DFT results

GGA-PBEsol run on Y2C [R-3m], at a pressure of 1.5 GPa finished: resistivity at 300 K = 49.2 μΩ cm [experiment: Y2C (R-3m) at ambient pressure: resistivity = 446 μΩ cm (293 K)]
GGA-PBEsol run on TiPbS3 [P4mm] (remark: without LO-TO splitting) finished: top optical phonon = 463 cm⁻¹
GGA-PBE run on bromargyrite (AgBr), at a pressure of 4 GPa finished: volume = 23.0 Å³ per atom [experiment: AgBr (Fm-3m) at ambient pressure: volume = 24.07 Å³/atom (diffraction)]
MACE-MPA-0 (machine-learned potential) run on L12 Pd3La finished: volume = 19.2 Å³ per atom [experiment: volume = 18.85 Å³/atom (diffraction)]
GGA-PBEsol run on ordered InP0.5Sb0.5 [P3m1] finished: elastic Debye temperature = 223.6 K
GGA-PBEsol run on Al3PSb2 [P3m1], in the Al3PAs2 lattice (remark: doubtful: the gap is so narrow that the bands may be crossed or inverted) finished: calculated smallest direct gap = 0.559 eV
r²SCAN run on Au2S [Pn-3m], +2% biaxial strain in the (001) plane finished: density = 9.613 g/cm³, mean distance to the nearest neighbour = 2.288 Å, shortest distance from Au to its first shell of neighbours = 2.288 Å, longest distance from Au to its first shell of neighbours = 2.288 Å, strain normal to the (001) plane = -3.673 % [experiment: unstrained Au2S (cubic, Pn-3m): density = 11 g/cm³ (298 K)]
GGA-PBEsol run on L21 AlPd2Hf finished: lattice constant a = 6.347 Å, density = 10.87 g/cm³, mean distance to the nearest neighbour = 2.748 Å [experiment: a = 6.373 Å (polycrystal, powder X-ray diffraction)]
GGA-PBEsol run on ordered NbAs0.5P0.5 [P-6m2] finished: lowest optical phonon at the zone centre (negative if imaginary) = 209.4 cm⁻¹
DFT-LDA run on PdBe5 [F-43m] finished: volume = 8.5 Å³ per atom
GGA-PBEsol run on cubic BN, (001) plane strained biaxially by -0.5% finished: density = 3.539 g/cm³, mean distance to the nearest neighbour = 1.558 Å, shortest distance from N to its first shell of neighbours = 1.558 Å, longest distance from N to its first shell of neighbours = 1.558 Å, strain normal to the (001) plane = 0.230 % [experiment: unstrained BN (cubic, F-43m): density = 3.48 g/cm³ (theoretical full density)]
HSE06@PBE run on NaSnAs [P63mc] finished: calculated band gap = 0.70 eV [experiment: band gap = 0.65 eV (powder, diffuse reflectance)]
PET-MAD-S 1.6 (machine-learned potential) run on LaI2 [Fm-3m] finished: energy of formation = -1.68 eV per atom
GGA-PBEsol run on ScTiN2 [P4/mmm] finished: density = 4.941 g/cm³, mean distance to the nearest neighbour = 2.161 Å, mean distance from Ti to its 6 nearest neighbours = 2.165 Å, mean distance from Sc to its 6 nearest neighbours = 2.165 Å
GGA-PBEsol run on GaSc2N3 [Immm], in the Sc2InN3 lattice finished: mean distance to the nearest neighbour = 2.248 Å, mean distance from the Ga site to its 6 nearest neighbours = 2.251 Å
GGA-PBEsol run on B11 AgZr [P4/nmm], at a pressure of 3 GPa finished: resistivity at 300 K = 13.8 μΩ cm